IrNiHo [Imma, no. 74], V_Ni^0, Ni-rich / r²SCAN / formation energy 2.01 eV
IrPb2O6 [Pbcn, no. 60] / r²SCAN / volume 13.2 Å³/atom
Ta3HoO9 [P21/m, no. 11] / G0W0 with the Bethe-Salpeter equation (from r²SCAN) (remark: 4f levels left out) / energy of the lowest direct exciton by G0W0 and the Bethe-Salpeter equation 4.73 eV / computed binding energy of the exciton that the optical gap counts 0.67 eV
Zr4PTe5 [C2/m, no. 12], (001) surface / r²SCAN / surface energy 0.28 J/m2
InCu2Se3 [Cc, no. 9], V_In^0, In-rich / r²SCAN+rVV10 / formation energy 3.20 eV
In3SeS3 [I-43m, no. 217] / r²SCAN / net magnetic moment 0.00 μB/atom
Cu2CaO4 [I41/a, no. 88] / HSE06 with spin-orbit coupling where it matters, over all directions / mean electron effective mass 2.11 m_e
CuHfGe [Pnma, no. 62] / r²SCAN / density 11.10 g/cm³ / energy above competing phases 16 meV/atom / cohesive energy 5.25 eV/atom / states at Fermi level 0.40 per eV per atom
CoFe4Si [P4/mmm, no. 123], (110) surface / r²SCAN / work function 4.80 eV
TaRe2B [Cmcm] / r²SCAN / bulk modulus 340 GPa
TaK3Se4 [Pnma, no. 62] / r²SCAN+rVV10 / volume 31.9 Å³/atom
Zn24Ca7GeO32 [P1, no. 1], (1-11) surface / r²SCAN / surface energy 0.75 J/m2
Ga7InCu8O16 [P1, no. 1], (111) surface / r²SCAN (remark: may be polar) / surface energy 0.79 J/m2
Au3Pt2 [R-3m, no. 166] / r²SCAN / shear modulus 41 GPa / Young's modulus 114 GPa
Fe7Ta2 [Fmmm, no. 69] / r²SCAN / bulk modulus 181 GPa
BiAlB2O6 [C2, no. 5] / HSEsol / computed least direct gap 5.98 eV / computed band gap with spin-orbit coupling 5.25 eV / density 4.27 g/cm³ / energy above competing phases 52 meV/atom
InLu2 [P63/mmc, no. 194] / r²SCAN / shear modulus 36 GPa / Young's modulus 91 GPa
In2TeSe4 [C2/m] / G0W0 with spin-orbit coupling / computed band gap 1.54 eV
VMo2C2 [P-3m1], no spin / r²SCAN / volume 11.0 Å³/atom
Re6WTi5 [Immm, no. 71] / r²SCAN / bulk modulus 261 GPa
ZnGaAlS4 [I-4], (100) surface / r²SCAN+rVV10 / surface energy 0.84 J/m2
delafossite RhCuO2 [R-3m, no. 166] / DD-r²SCANH with spin-orbit coupling / computed band gap 1.89 eV; vs measured: optical gap 1.9 eV (roughly, at an unstated temperature, by diffuse reflectance, on a powder)
Rh7Mn6La2CaO24 [R-3, no. 148] / HSE06 / computed band gap 1.01 eV
Rh4Ce4Si3 [C2/c, no. 15] / r²SCAN / root-mean-square Fermi velocity 1.32 10⁵ m/s / plasma frequency along a 1.45 eV / plasma frequency along b 1.23 eV / plasma frequency along c 1.46 eV